First-principles data

IrCu7 (P4/mmm) | LDA | volume 11 Å³/atom
Ga5AlAs4Sb2 (P3m1) | r2SCAN | volume 25 Å³/atom
Mg5S3Se2 (Cm), +1.2% biaxial strain in the (001) plane | r2SCAN | volume 24 Å³/atom
Pb3ZnSTe3 (Amm2) | r2SCAN | volume 33 Å³/atom
CoPtCu (P4/nmm) | HSE06 | volume 13 Å³/atom
MgVSi (P4/nmm), under 4 GPa pressure | HSE12s+SOC | volume 15 Å³/atom
zircon-type lutetium(III) phosphate (I41/amd), ε_[001] = +3%, uniaxial | r2SCAN | volume 12 Å³/atom; vs lab value: unstrained LuPO4 (I41/amd): volume 11.44 Å³/atom (298 K, diffraction)
Sr3Zn4 (Immm) | HSE06 | volume 30 Å³/atom